Q: What does DFT (r2SCAN) give for ordered PtNiGe$_{0.5}$Si$_{1.5}$ (P4mm) (at a (001) biaxial strain of -2%)?
A: The density of states within about 0.4 eV of the Fermi level is 0.270 states/eV per atom.

As measured, TeO3 (R-3c) has a volume of 11.35 Å³/atom (diffraction).
Task: estimate the DFT-PBE result for TeO$_{3}$ (Pnma).
Answer: volume 12.2 Å³ per atom

Task: estimate the DFT-PBE result for the (001) surface of ZrGeO4 (I41/a) (5.3 Å film) (remark: doubtful: it includes the strain energy of another functional's geometry).
Answer: surface energy 0.76 J/m²

Task: estimate the DFT-PBEsol result for an Al$_\text{Si}$ center (next to 4 Si) in CSi$_{3}$ (P$\bar{4}$m2) (1 out of 24).
Answer: lattice constant a 3.360 Å, lattice constant c 5.137 Å, mean distance from the doped site to its 4 nearest neighbours 2.379 Å and change in volume per atom -0.548 %